First-principles data

crystal	space group	case	functional	average volume per atom [Å3/atom]	measured
HfTe4	P4/mcc	-	r2SCAN meta-GGA	32.2	-
aluminum niobate	Cmmm	+1.5% uniaxial strain along [100]	DFT-LDA	10.2	-
3R-CuScO2	-	-	DFT-LDA	12.2	volume 12.75 Å³/atom (diffraction)
CdPbBaO2Br2	Cm	-	DFT (PBEsol)	23.9	-